Computed values

YScO3 [Pnma] by Boltzmann equation in r²SCAN => r2SCAN BTE coherent share of κ_lat at 300 K 15.75 %, max/min LTC anisotropy at 300 K (DFT-r2SCAN + BTE) 1.04, lattice contribution to the thermal conductivity along the least conducting axis at 300 K, calculated by solving the BTE with the r²SCAN functional 3.64 W m⁻¹ K⁻¹, average frequency-normalised phonon broadening at 300 K at the r2SCAN level 3.4 %, directionally averaged lattice thermal conductivity κ_L at 300 K from the r2SCAN phonon BTE 3.70 W m⁻¹ K⁻¹; vs measured: YScO3 (cubic sesquioxide, Ia-3): thermal conductivity = 4.1 W/(m K) (single crystal, undoped)
Er2SiO5 [P21/c] by Boltzmann equation in r²SCAN => r2SCAN BTE coherent share of κ_lat at 300 K 16.99 %, max/min LTC anisotropy at 300 K (DFT-r2SCAN + BTE) 1.75, lattice contribution to the thermal conductivity along the least conducting axis at 300 K, calculated by solving the BTE with the r²SCAN functional 1.85 W m⁻¹ K⁻¹, mean relative phonon linewidth at 300 K (BTE, r2SCAN) 2.43 %, isotropic average of the lattice thermal conductivity at 300 K at the r2SCAN level 2.71 W m⁻¹ K⁻¹; vs measured: Er2SiO5 (C2/c): thermal conductivity = 1.3 W/(m K) (polycrystal, 295 K, hot disk)